Simulation summary

crystal	symmetry	case	functional	remark	result	experiment
RbCdF3	Pm-3m	-0.75% equibiaxial strain in (110)	WC	-	V/N 17 A^3/atom	-
Fe3Sn	Fm-3m	ferromagnetic order	r2SCAN meta-GGA	-	net magnetic moment μ 1.9 μB per atom	Fe3Sn (P63/mmc): saturation moment per atom = 1.7 μB (single crystal, 2 K, SQUID magnetometry)
alpha-PbO	P4/nmm	-	r2SCAN+rVV10	doubtful: it includes the strain energy of another functional's geometry	heat of formation -1.4 eV per atom	formation enthalpy = -217.3 kJ/mol (litharge, 298 K)
Pt2Pd3Ge2Sn3	P3m1	-	DFT (PBEsol)	-	heat of formation -0.2 eV per atom	-
Ti2FeSeS2	C2	-	DFT (PBEsol)	-	heat of formation -1.0 eV per atom	-
zircon (ZrSiO4)	-	-	DFT (PBEsol)	-	theoretical density 4.644 g/cm3; average nearest-neighbor distance ⟨d_NN⟩ 1.715 angstrom; lattice parameter a 6.618 angstrom; length of lattice vector c 5.986 angstrom; ⟨d⟩ from the Zr site to its 8 NNs 2.197 angstrom	density = 4.56 g/cm³ (zircon), a = 6.6, c = 5.98 Å (zircon)
VSi2	Cmcm	-	DFT (PBE)	-	theoretical density 4.505 g/cm3; average nearest-neighbor distance ⟨d_NN⟩ 2.463 angstrom; lattice parameter a 3.404 angstrom; b-axis length 13.07 angstrom; length of lattice vector c 3.550 angstrom; ⟨d⟩ from the V site to its 10 NNs 2.590 angstrom	VSi2 (hexagonal, P6222): density = 4.7 g/cm³
Mn3SiC	I4/mcm	-	DFT (PBE)	-	lattice parameter a 5.188 angstrom; length of lattice vector c 7.881 angstrom	-
AlBN2	P-6m2	-	PBE+D3(BJ)	doubtful	length of lattice vector c 6.767 angstrom	-
Hf4CN2	I4/mmm	-	DFT (PBE)	-	heat of formation -1.3 eV per atom	-
HfSe2	-	free-standing 2D crystal, +1.6% in-plane uniaxial strain perpendicular to the shortest lattice vector	DFT (PBE)	-	ionization potential (IP) 5.8 eV	-
zinc-blende ZnS	-	+1% [110] uniaxial strain, lateral dimensions fixed	DFT (PBE)	without LO-TO splitting	highest-frequency Γ mode without LO–TO splitting 258 1/cm	unstrained ZnS (F-43m): highest zone-centre phonon = 277 cm⁻¹ (Raman scattering at room temperature)
Al3AsSb2	P3m1	-3% equibiaxial strain in (10-10)	PBE+D3	doubtful: the gap is so narrow that the bands may be inverted	electron effective mass 0.12 mₑ	-
Sn2Si3Ge5	I-4m2	+1.2% equibiaxial strain in (001)	rSCAN	-	average in-plane normal stress (+ tensile, − compressive) 1.502 GPa	-
CdBr2	-	free-standing 2D crystal, with the lattice vectors of CdCl2	DFT (PBE)	-	average nearest-neighbor distance ⟨d_NN⟩ 2.793 angstrom; thickness between the outermost atoms 3.301 angstrom; ⟨d⟩ from the Br site to its 3 NNs 2.793 angstrom	-
Cd4S3Se	Pmm2	+1.6% biaxial strain in the (001) plane, other dimensions held	PBEsol0	-	calculated lowest direct band-gap energy E_dir 2.121 eV	-
beta-brass (CuZn)	Pm-3m	-	PBE+D3(BJ)	doubtful: it includes the strain energy of another functional's geometry	energy per atom referenced to the CuPt-type structure -35.55 meV/atom	-
CrTlIn2	P42/mnm	-	DFT (PBE)	-	V/N 24 A^3/atom	-
CaCoSi2O6	C2/c	uniaxial strain ∥ [010]: +2%	MACE-MPA-0 (machine-learned potential)	-	strain energy E_s 1.642 meV/atom; stress along the uniaxial loading direction (positive for tension) 2.283 GPa	-
MoO3-II	P21/m	-	r2SCAN+rVV10	-	min. optical phonon freq. at Γ (imag. as negative) 99.18 1/cm	-
CoCuSnBi	P3m1	-	r2SCAN+rVV10	-	DOS within ~0.2 eV of E_F 0.624 states/eV per atom; Fermi velocity averaged over the Fermi surface 4.929 10⁵ m/s	-
InAl3P4	R3m	-	CHGNet 0.3.0 (machine-learned potential)	-	V/N 22 A^3/atom	-
TiZr3S2Se6	Pm	-	DFT (PBE)	-	DOS within ~0.4 eV of E_F 0.172 states/eV per atom	-
PbAs2O6	P-31m	at a pressure of 10 GPa	PET-OMat-S (machine-learned potential)	-	V/N 12 A^3/atom	-